Calculated properties

Formula	Symmetry	System	Method	Remark	Highest zone-center phonon frequency [cm⁻¹]	measured
orthorhombic ordered PbGe0.5Sn0.5	Pmm2, orthorhombic	at 4.5 GPa	LDA	without LO-TO splitting	227	-
rhombohedral C1 In1 O1 Y1	R-3m, rhombohedral	-	HSE12	without LO-TO splitting	603	-
nickel orthosilicate spinel	-	-1.6% (110) biaxial strain	Hartree-Fock	without LO-TO splitting	928	unstrained Ni2SiO4 (spinel, Fd-3m): highest zone-centre phonon = 849 cm⁻¹ (Raman)
Heusler MnIr2Al	-	-	HISS	without LO-TO splitting	318	-
rhombohedral As2 In4 N1 P1	R3m, rhombohedral	-	r²SCAN	without LO-TO splitting	504	-
tetragonal Ag1 As2 Sc3 Se2	P-4m2, tetragonal	lattice parameters set to AgAl3As2Se2 values	r²SCAN	without LO-TO splitting	361	-
InN	F-43m	+1.6% biaxial strain in the (001) plane	r²SCAN	without LO-TO splitting	456	InN (F-43m): highest zone-centre phonon = 457 cm⁻¹ (film, Raman scattering)
trigonal Al2 As4 B1 Ga1	P3m1, trigonal	-	r²SCAN	without LO-TO splitting	624	-
orthorhombic Hg1 Se1 Sn1	Cmme, orthorhombic	(001) biaxial strain, ε∥ = +2%, ε⊥ = 0	LDA	without LO-TO splitting	138	-
cubic Mn4 Nb1 Ti1	F-43m, cubic	lattice parameters set to HfTiMn4 values	GGA-PBEsol	without LO-TO splitting	348	-
NbNiGe	P-62m	-	GGA-PBEsol	without LO-TO splitting	305	-
orthorhombic Al2 As2 In1 N1	Imm2, orthorhombic	-2.25% (100) biaxial strain	r²SCAN	without LO-TO splitting	758	-